DFT results

According to PBEsol, tetragonal Co7Ni8Ga (space group P4/mmm, no. 123) has an intrinsic (phonon-limited) resistivity along the easy transport direction at 300 K of 3.49 micro-ohm cm, an average phonon-limited current spin polarization of 92 %, a magnitude of the average transport spin polarization (electron–phonon scattering only) of 92 % and a maximum current spin polarization in any direction (electron–phonon scattering only) of 93 %.
According to r2SCAN, cubic InAl3As4 (space group P-43m, no. 215) has a cell volume per atom of 24.1 Å³/atom.
At the HSE06 level, NaLa2BiSeS (space group R3m) shows a calculated band gap E_g of 1.02 eV.
At the r2SCAN level, rhombohedral ScZrN2 (space group R-3m, no. 166) (spin-orbit: if heavy) shows an Allen–Dynes logarithmic average frequency of 39.3 meV, a clean-limit λ_L (r2SCAN, SOC-corrected where applicable) of 37 nm, a r2SCAN superconducting coherence length in the clean limit, including any spin-orbit correction of 186 nm, a relative width of the superconducting gap distribution on the Fermi surface in r2SCAN, with any spin-orbit coupling correction of 36 % and a λ_ep⟨(ħω)²⟩ in r²SCAN, including any correction for spin–orbit coupling of 1150 meV².
At the r2SCAN with independent particles and HSE06's gap level, tetragonal LaAcTc2O10 (space group P-4m2, no. 115) shows a constringence of 9.0, a polarization anisotropy of the absorption onset of 0.01 eV, an IPA optical dielectric constant of 4.36, a photovoltaic efficiency limit for an absorber thickness of 500 nm of 3.3 % and an abs. coeff. (589 nm) of 0.00 per μm.
At the anisotropic Eliashberg theory in r2SCAN level, monoclinic CuRhSe4 (space group P21/c, no. 14) (spin-orbit: if heavy) shows an anisotropic Eliashberg Tc with the r2SCAN functional (incl. SOC correction, if any) of 0.6 K.
At the Boltzmann equation in r2SCAN+rVV10 level, hexagonal BP (space group P63mc, no. 186) (temperature: 300) shows an isotropically averaged lattice contribution to the thermal conductivity at 300 K (vdW-corrected r2SCAN) of 354.1 W/(m K), a smallest principal value of the lattice thermal conductivity tensor at 300 K from the Boltzmann transport equation with r²SCAN of 260.36 W/(m K), a highest-to-lowest directional ratio of lattice thermal conductivity κ_l at 300 K obtained by solving the BTE with r2SCAN force constants of 1.54, an average phonon broadening relative to mode frequency at 300 K from the BTE with the r2SCAN functional of 0.15 % and a r2SCAN BTE coherent share of κ_lat at 300 K of 0.09 %. In experiments on BP (F-43m), the thermal conductivity is 350 W/(m K) (300 K).
According to r2SCAN, the (100) surface of KBiP2S6 (space group P21) has an E_surf of 0.17 J m-2.
At the r2SCAN+rVV10 level, tetragonal InIr3S6 (space group I41/amd, no. 141) shows a net magnetization of 0.00 μB/atom.
According to r2SCAN, orthorhombic ScCo2In (space group Pmma, no. 51) (remark: the magnetic order is undecided) has a maximum local magnetic moment of 1.90 μ_B, a saturation magnetisation μ_0M_s of 0.00 T, an abs((N_↑ − N_↓)/(N_↑ + N_↓)) at E_F of 0.00 % and an energy of the lowest non-ferromagnetic order relative to the ferromagnetic state of -1 meV per magnetic atom.
At the r2SCAN level, monoclinic CaB2O4 (space group C2/c, no. 15) shows a net magnetization of 0.00 μB/atom.
According to r2SCAN+rVV10, SrAlH5 (space group P212121) has a D_calc of 2.74 g cm⁻³, an E_compound − E_competing phases of -32 meV atom⁻¹ and a crystal binding energy relative to isolated atoms of 2.91 eV atom⁻¹.